1. YIrGe2 [Immm, no. 71]: r2SCAN volume 19.0 Å³ per atom
2. MgZn3Te4 [Pnma]: r²SCAN+rVV10 volume 29.8 Å³ per atom
3. LaCuGaGe2 [I4mm, no. 107]: LDA volume 18.4 Å³ per atom
4. Cu2P2Cl [P21/c]: r²SCAN+rVV10 volume 16.8 Å³ per atom
5. Li2PdCl6 [Pnnm]: HSE06+D3 volume 19.9 Å³ per atom
6. Mo2As3 [C2/m, no. 12]: r2SCAN volume 17.4 Å³ per atom
7. La3Ni4B4C3 [I4/mmm, no. 139]: r2SCAN volume 12.9 Å³ per atom
8. Sr2DyCu3O6 [P4/mmm]: r2SCAN volume 13.7 Å³ per atom
9. β-HgCrO4: r²SCAN+rVV10 volume 14.6 Å³ per atom
10. BaPd2Ga2 [I4/mmm]: r2SCAN volume 22.1 Å³ per atom
11. BaPt [Cmcm, no. 63]: PBE volume 30.1 Å³ per atom [lab value: BaPt (P63/mmc): volume = 30.01 Å³/atom (293 K, diffraction)]
12. La3Mg2Sb3O14 [R-3m, no. 166]: r2SCAN volume 13.1 Å³ per atom
13. NaCuTe [P6_3/mmc, no. 194]: r²SCAN+rVV10 volume 23.3 Å³ per atom [lab value: NaCuTe (P4/nmm): volume = 22.73 Å³/atom (diffraction)]
14. ScFe2Si2 [I4/mmm]: r2SCAN volume 14.4 Å³ per atom [lab value: ScFe2Si2 (Pbcm): volume = 13.44 Å³/atom (diffraction)]
15. ordered Mg0.5Zn0.5Se0.5S0.5 [P3m1, no. 156]: r²SCAN+rVV10 volume 22.6 Å³ per atom
16. CeCo4B4-type DyRh4B4: r2SCAN volume 11.6 Å³ per atom